L12 NbCo3 (Pm-3m, #221) (-2% biaxial strain in the (001) plane) was studied in GGA-PBEsol, where its near-Fermi-level density of states (DOS, window half-width ≈ 0.2 eV) equals 0.936 states/eV per atom, its Fermi-surface average of v_F equals 2.742 10⁵ m/s, its ΔE vs. the undeformed cell equals 12.46 meV/atom and its average in-plane stress (tensile positive) equals -8.963 GPa.

Within BKS (force field), orthorhombic tridymite (silicon(IV) oxide) (C2221, #20) (+1.6% uniaxial strain along [100]) (remark: without LO-TO splitting) is found to have a maximum zone-center phonon frequency (no LO-TO splitting) of 1270 cm^-1. Experimentally, unstrained SiO2 (P42/mnm) has a highest zone-centre phonon of 966.2 cm⁻¹ (Raman).

Ge3S4Se2 (P-3m1) was studied in rVV10, where its E_f equals -0.21 eV atom⁻¹.

Within LDA, ordered Sn0.5Ge0.5Pb7 (P-4m2, #115) (remark: doubtful) is found to have a near-Fermi-level density of states (DOS, window half-width ≈ 0.4 eV) of 0.227 states/eV per atom.

Within GGA-PBE, VCr2AlO6 (R3, #146) (-2% biaxial strain in the (0001) plane) (remark: not the ground state) is found to have a maximum atom-resolved spin moment of 2.402 μB, a ΔE vs. the undeformed cell of 9.654 meV/atom and an average in-plane stress (tensile positive) of -8.083 GPa.

ordered GaTe0.375Se0.375S0.25 (P3m1, #156) was studied in PBE+D2 (remark: doubtful: the gap is so narrow that the bands may be crossed or inverted), where its computed E_g^dir equals 0.121 eV.

Within GGA-PBEsol, VNiCu (Imm2) (+1.5% uniaxial strain along [001]) is found to have an average volume per atom of 11.4 A^3/atom.

Within PBE+D4, As2Te2O (R3m, #160) is found to have an E_f of -0.11 eV atom⁻¹.

Within GGA-PBEsol, Ge2N2O (Cmc21, #36) (-1% uniaxial strain along [001]) is found to have a hole eff. mass (directional harmonic avg.) of 1.666 m₀, a ΔE vs. the undeformed cell of 1.114 meV/atom and a tension-positive uniaxial stress of -2.159 GPa.

cubic aluminium arsenide (+1.5% biaxial strain in the (001) plane) was studied in GW (G0W0@LDA), where its computed E_g equals 1.73 eV. In the lab, unstrained AlAs (cubic, F-43m) shows a band gap of 2.16 eV (indirect).

Within PET-OMat-S (machine-learned potential), MnPdPt2Ni4 (Pmm2, #25) is found to have an average volume per atom of 13.0 A^3/atom.

CuCoS2 (P-6m2) was studied in GGA-PBE, where its average volume per atom equals 16.5 A^3/atom.